Calculated properties

| compound | space group | case | observed | theory | remark | result |
|---|---|---|---|---|---|---|
| CuRu | P4/mmm | - | - | DFT (PBE) | - | average DOS within approximately ±0.2 eV of the Fermi level 1.474 states/eV per atom; ⟨vF⟩ 3.565 10⁵ m/s |
| Li2Ca2SbAs | Pmm2 | - | - | DFT (PBE) | - | average DOS within approximately ±0.2 eV of the Fermi level 0.188 states/eV per atom |
| Si5C4Ge | R3m | - | - | PW91 | - | average DOS within approximately ±0.2 eV of the Fermi level 0.186 states/eV per atom |
| NiCo₂PdO₄ | P2/m | - | - | optB88-vdW | doubtful | average DOS within approximately ±0.2 eV of the Fermi level 0.241 states/eV per atom |
| SnNi₂Ga₂ | P4/mbm | at the lattice parameters of Hf₂Ni₂Sn | - | DFT (r2SCAN) | - | average DOS within approximately ±0.2 eV of the Fermi level 0.668 states/eV per atom |
| AlInPSb | R3m | (0001) biaxial strain, ε = -1% | - | DFT (PBE) | - | average DOS within approximately ±0.2 eV of the Fermi level 0.101 states/eV per atom; E(ε) − E(0) 1.881 meV/atom; average of the two in-plane principal stresses (tension taken as positive) -1.033 GPa |
| PbSnBa₂O₆ | P4/mmm | - | - | DFT (PBE) | doubtful | average DOS within approximately ±0.2 eV of the Fermi level 0.046 states/eV per atom |
| Sn2SSe3 | P3m1 | on the lattice of W2SSe3 | - | PBE+D3(BJ)+SOC | - | average DOS within approximately ±0.2 eV of the Fermi level 0.535 states/eV per atom |
| YLaB₄C₄ | P4/m | - | - | DFT (PBE) | - | average DOS within approximately ±0.2 eV of the Fermi level 0.191 states/eV per atom |
| InBSbAs | P3m1 | - | - | DFT (LDA) | - | average DOS within approximately ±0.2 eV of the Fermi level 0.415 states/eV per atom; ⟨vF⟩ 7.428 10⁵ m/s |
| TaGe | F4̄3m | - | - | vdW-DF-cx | - | average DOS within approximately ±0.2 eV of the Fermi level 0.810 states/eV per atom; ⟨vF⟩ 3.873 10⁵ m/s; elastic constant C11 110.5 GPa; elastic constant C12 97.05 GPa; elastic constant C44 -11.27 GPa |
| Al₂PtNb | I4̄m2 | at the lattice parameters of NbNiAl₂ | - | revPBE | - | average DOS within approximately ±0.2 eV of the Fermi level 0.819 states/eV per atom; ⟨vF⟩ 3.048 10⁵ m/s |
| Pt₅La | P6/mmm | ε_[11̄00] = +0.8%, uniaxial | - | optB88-vdW | doubtful | average DOS within approximately ±0.2 eV of the Fermi level 0.762 states/eV per atom |
| Al₃Pt₂ | P3̄m1 | under an applied pressure of 4 GPa | - | DFT (LDA) | - | average DOS within approximately ±0.2 eV of the Fermi level 0.174 states/eV per atom |
| Al₆CuPt₂ | I4/mmm | +1.5% biaxial strain parallel to (001), zero out-of-plane strain | - | DFT (PBE) | - | average DOS within approximately ±0.2 eV of the Fermi level 0.376 states/eV per atom; E(ε) − E(0) 5.862 meV/atom; average of the two in-plane principal stresses (tension taken as positive) 3.515 GPa |
| Ni3ZnN | Pm-3m | - | - | WC | - | average DOS within approximately ±0.2 eV of the Fermi level 0.674 states/eV per atom |
| fluorite-type Al₂Pt | - | (001) biaxial strain, ε = +2% | - | DFT (r2SCAN) | - | average DOS within approximately ±0.2 eV of the Fermi level 0.385 states/eV per atom; ⟨vF⟩ 10.21 10⁵ m/s |
| Ta2CSi | R-3m | - | - | LAK | - | average DOS within approximately ±0.2 eV of the Fermi level 0.638 states/eV per atom; ⟨vF⟩ 5.374 10⁵ m/s |
| MoSnSe₄ | P6̄m2 | - | - | rev-vdW-DF2 | - | average DOS within approximately ±0.2 eV of the Fermi level 0.321 states/eV per atom |
| InPbRbP₂ | P4̄m2 | - | - | DFT (PBE) | - | average DOS within approximately ±0.2 eV of the Fermi level 0.332 states/eV per atom |
| SnCo₂Ta | Fm3̄m | - | - | vdW-DF-C09 | doubtful: the smearing may have much effect on the result | average DOS within approximately ±0.2 eV of the Fermi level 1.148 states/eV per atom; ⟨vF⟩ 1.695 10⁵ m/s; DOS spin polarization near EF -59.29 %; maximum atom-resolved spin moment 0.626 μB |
| PbAlLa₆ | P4/mmm | - | - | revPBE | - | average DOS within approximately ±0.2 eV of the Fermi level 1.380 states/eV per atom |
| Ni₃RuGeSi₃ | Pm | - | - | BLYP | - | average DOS within approximately ±0.2 eV of the Fermi level 0.304 states/eV per atom |
| IrMg₃ | P6₃/mmc | - | - | DFT (PBEsol) | - | average DOS within approximately ±0.2 eV of the Fermi level 0.375 states/eV per atom |
| NbTa₂Te₆ | Cm | - | - | rev-vdW-DF2 | - | average DOS within approximately ±0.2 eV of the Fermi level 0.378 states/eV per atom |
| FeCo₃ | Pm3̄m | - | - | DFT (LDA) | not the ground state | average DOS within approximately ±0.2 eV of the Fermi level 1.977 states/eV per atom; ⟨vF⟩ 2.365 10⁵ m/s; DOS spin polarization near EF 26.54 %; VRH shear modulus G 157.1 GPa; Young's modulus (Voigt–Reuss–Hill average) 368.3 GPa; elastic constant C11 317.4 GPa |
| SiPb | I-4m2 | - | - | DFT (PBE) | - | average DOS within approximately ±0.2 eV of the Fermi level 0.488 states/eV per atom; ⟨vF⟩ 11.65 10⁵ m/s |
| AuTe2I | Pmma | - | - | DFT (PBE) | doubtful | average DOS within approximately ±0.2 eV of the Fermi level 0.121 states/eV per atom |
| Al₂AgNi | R3̄m | - | - | DFT (PBEsol) | doubtful | average DOS within approximately ±0.2 eV of the Fermi level 0.354 states/eV per atom |
| Cu | Fm-3m | - | shear modulus 46 GPa (298 K, annealed), Young's modulus 124 GPa (wire), C11 168.4 GPa (single crystal, 300 K), C12 122 GPa (cubic, single crystal, 298 K, adiabatic) | DFT (PBEsol) | - | average DOS within approximately ±0.2 eV of the Fermi level 0.309 states/eV per atom; ⟨vF⟩ 10.71 10⁵ m/s; VRH shear modulus G 65.42 GPa; Young's modulus (Voigt–Reuss–Hill average) 174.4 GPa; elastic constant C11 218.4 GPa; elastic constant C12 152.2 GPa |
| MgAlCH | P4/mmm | uniaxial [110] strain of +1.5%, laterally clamped | - | DFT (r2SCAN) | - | average DOS within approximately ±0.2 eV of the Fermi level 0.069 states/eV per atom; E(ε) − E(0) 1.405 meV/atom; uniaxial stress (tension positive) 3.144 GPa |
| PtSb | P63/mmc | at 7.5 GPa | - | DFT (LDA) | - | average DOS within approximately ±0.2 eV of the Fermi level 0.404 states/eV per atom; ⟨vF⟩ 7.835 10⁵ m/s |